Simulation summary

- magnesium cyanamide (R-3m), (11-20) plane strained biaxially by -1%: GLLB-SC theoretical minimum direct band gap 7.237 eV
- LaGaSeS (Pm): HSE06 theoretical minimum direct band gap 1.793 eV
- ordered Sn0.25Ge0.75S0.5Se1.5 (Pm): HSE06+D3(BJ) theoretical minimum direct band gap 0.510 eV
- Na2CdSnS4 (I-4), +1.12% shear, axes [110] and [001]: HSE06 theoretical minimum direct band gap 3.012 eV
- ordered Zn0.25Cd0.75Te (P3m1): WC theoretical minimum direct band gap 0.544 eV
- InAl2As3 (Imm2), 4 GPa: PBEsol0 theoretical minimum direct band gap 2.696 eV
- anatase TiO2 (I41/amd): DD-RSH-CAM theoretical minimum direct band gap 4.869 eV; vs experiment: smallest direct gap = 3.5 eV (anatase)
- ordered Ge0.375Si0.625 (R3m), -0.8% uniaxial deformation along [0001]: r²SCAN theoretical minimum direct band gap 1.079 eV
- Mg2HgZn5Se8 (P3m1), on the lattice of Mg2HgZn5S8: r²SCAN theoretical minimum direct band gap 1.430 eV
- ordered Mg0.25Hg0.75S0.75Te0.25 (Pmn21), using the CdHg3S3Te cell parameters: PBEsol theoretical minimum direct band gap 0.222 eV
- chalcopyrite copper gallium selenide, (100) plane strained biaxially by -0.5%: HISS theoretical minimum direct band gap 1.982 eV, ΔE vs. the undeformed cell 0.318 meV atom⁻¹, average of the two in-plane principal stresses (tension taken as positive) -0.469 GPa; vs experiment: unstrained CuGaSe2 (chalcopyrite, I-42d): band gap = 1.68 eV (300 K)
- H5NBr2 (Imm2), using the H5NCl2 cell parameters: HSE06+D3 theoretical minimum direct band gap 6.002 eV
- Zn2SnSiSbP3 (P1): r²SCAN+rVV10 theoretical minimum direct band gap 1.097 eV
- Mg3SnSe4 (I-42m): LDA theoretical minimum direct band gap 1.724 eV
- MgCu2GeSe4 (I-42m), -3% uniaxial deformation along [001]: GW (G0W0 from HSE06) theoretical minimum direct band gap 1.317 eV
- GaAl2N3 (P3m1), uniaxial [0001] strain of -3%, laterally clamped: PBEsol theoretical minimum direct band gap 3.199 eV; vs experiment: GaAl2N3 (alloy, P63mc): band gap = 4.87 eV (film, optical transmittance and reflectance)
- CaAlGa3O7 (P1), -1% uniaxial deformation along [010]: DD-RSH-CAM theoretical minimum direct band gap 6.981 eV
- AuIn4AlSe8 (P-42m): r²SCAN theoretical minimum direct band gap 0.693 eV
- ordered CdSe0.6Te0.4 (Imm2), (010) plane strained biaxially by -1.6%: HSE06 theoretical minimum direct band gap 1.274 eV, ΔE vs. the undeformed cell 3.687 meV atom⁻¹, average of the two in-plane principal stresses (tension taken as positive) -1.175 GPa; vs experiment: CdSe0.6Te0.4 (hexagonal, P63mc): band gap = 1.55 eV (film, optical absorption)
- ordered Mg0.25Cd0.75Te (P3m1), uniaxial [1-100] strain of +2%, laterally clamped: RS-DDH theoretical minimum direct band gap 1.811 eV
- Mg3PbSe4 (I-42m): HSE06 theoretical minimum direct band gap 2.955 eV
- B1 indium(III) nitride: PBEsol (remark: doubtful: the gap is so narrow that the bands may be crossed or inverted) theoretical minimum direct band gap 0.931 eV; vs experiment: InN (P63mc): band gap = 0.7 eV (approximate)
- anhydrite (calcium sulphate), +0.8% uniaxial deformation along [100]: LC-ωPBE theoretical minimum direct band gap 14.36 eV
- Rb2AgCuTe2 (P-6m2): PBE0 theoretical minimum direct band gap 1.960 eV